Computed values

CrW8 (I4/mmm) by r2SCAN -> mean atomic volume 15.5 Å^3/atom
hcp Ni (P63/mmc) by PBEsol -> mean atomic volume 10.4 Å^3/atom; vs lab value: Ni (Fm-3m): volume 10.94 Å³/atom (diffraction)
Sc6As2S (C2/m) by PET-OMAD-S (machine-learned potential) -> mean atomic volume 19.7 Å^3/atom
Ti2TaO6 (P-31m) by PBEsol -> mean atomic volume 10.5 Å^3/atom
In4B4P2SbAs5 (I-42m) by r2SCAN -> mean atomic volume 20.4 Å^3/atom
NiY2Ge2 (C2/m) by PET-OMat-S (machine-learned potential) -> mean atomic volume 19.9 Å^3/atom
Sn3Se4 (C2/m) by MACE-MPA-0 (machine-learned potential) -> mean atomic volume 29.3 Å^3/atom
W4CrNb5 (Cm) by r2SCAN -> mean atomic volume 16.4 Å^3/atom